Formula  Space group  Case  Method  Remark  Result  experiment
HfZr₄S₃Se₇  P3m1  uniaxial ε_[11-20] = +3%, ε_⊥ = 0  rVV10  -  lowest ω_opt(Γ) (< 0 if imaginary) 12.28 cm-1  -
CdGePSb  I212121  -  PET-OMat-S+D3(BJ) (machine-learned potential)  -  formation energy from the elements 0.06 eV/atom  -
ZrSn₂S₂Se₄  C2/m  -  rev-vdW-DF2  doubtful: it includes the strain energy of another functional's geometry  formation energy from the elements -0.69 eV/atom  -
Ca₂InPN₄  Pmn2₁  -  DFT (PBEsol)  doubtful  average ε_∞ 5.740; orientationally averaged refractive index in the long-wavelength limit 2.396  -
Na2HgSnS4  I-4  -  DFT (PBEsol)  -  total (electronic + ionic) dielectric constant 10.1  -
Sr₂ZnO₂Br₂  C2/m  biaxially strained by -1% in the (100) plane  DFT (PBEsol)  -  total (electronic + ionic) dielectric constant 11.3  -
ZnSc₂GeN₄  I-4  -  r2SCAN0+SOC  -  V/N 12.7 Å³ per atom  -
Cd₅Se₄Te  I4/mmm  -  hybrid DFT (HSE06)  -  calculated bandgap 0.00 eV  CdSe0.8Te0.2 (alloy, P63mc): band gap 1.56 eV (film, optical absorption)
Ba₄SiGeS₄Se₄  Pm  under uniaxial strain of +1.5% in the [010] direction  hybrid DFT (HSE06)  -  calculated bandgap 3.18 eV  -
VCrNi₈  P4/m  -  WC  doubtful: it includes the strain energy of another functional's geometry  formation energy referenced to the I4/m phases of VNi₄ and CrNi₄ -1.049 meV per atom  -
VAg₃Cu₂  P4/mmm  -  hybrid DFT (HSE06)  not the ground state; doubtful  DOS within ~0.2 eV of E_F 0.515 states/eV per atom  -
ZrPdGeSi  Pmn2₁  keeping the ZrNiGeSi lattice  SG4  -  DOS within ~0.2 eV of E_F 0.256 states/eV per atom  -
Li₂ScTlS₂Se₂  P1  uniaxial ε_[010] = -2.25%, ε_⊥ = 0  evGW0@r2SCAN  -  calculated bandgap 3.30 eV  -
MgZr₃N  Pmmm  biaxially strained by -1.2% in the (100) plane  PET-OMAD-S (machine-learned potential)  -  lowest ω_opt(Γ) (< 0 if imaginary) 137.6 cm-1  -
TiWMo₂Si₈  P4/mmm  -  DFT (PBEsol)  without LO-TO splitting  highest optical phonon frequency at Γ 433 cm-1  -
Sr2PbO4  Pbam  -  hybrid DFT (HSE06)  -  calculated bandgap 2.76 eV  band gap 1.75 eV (orthorhombic Pbam, powder, 300 K, UV-Vis diffuse reflectance)